Calculations on BaGaGeH (space group P3m1, #156) with r2SCAN+rVV10 yield a formation energy of -0.61 eV/atom.
With optB86b-vdW, we obtain for LiCu (space group R-3m) a formation energy of 0.00 eV/atom.
Calculations on Lu₃H₂Br₄ (space group P3̄m1, #164) with r2SCAN+rVV10 yield a formation energy of -1.46 eV/atom.
With r²SCAN, we obtain for LiNiZn (space group Cmmm, #65) a formation energy of -0.14 eV/atom.
With r²SCAN, we obtain for Cd₂PI (space group P4̄2c, #112) a formation energy of -0.38 eV/atom.
With r2SCAN+U, we obtain for delafossite CuCrO₂ a formation energy of -1.75 eV/atom. In experiments on CuCrO2 (R-3m), the formation enthalpy is -670.8 kJ/mol, or -1.738 eV/atom (delafossite 3R, powder, 298 K, third-law analysis of literature emf data with measured heat capacity).
With r²SCAN, we obtain for Be2ThTe4 (space group Cccm) a formation energy of -0.78 eV/atom.
Calculations on K₃(N₃)₂Cl (space group P4/mmm, #123) with r²SCAN yield a formation energy of -0.57 eV/atom.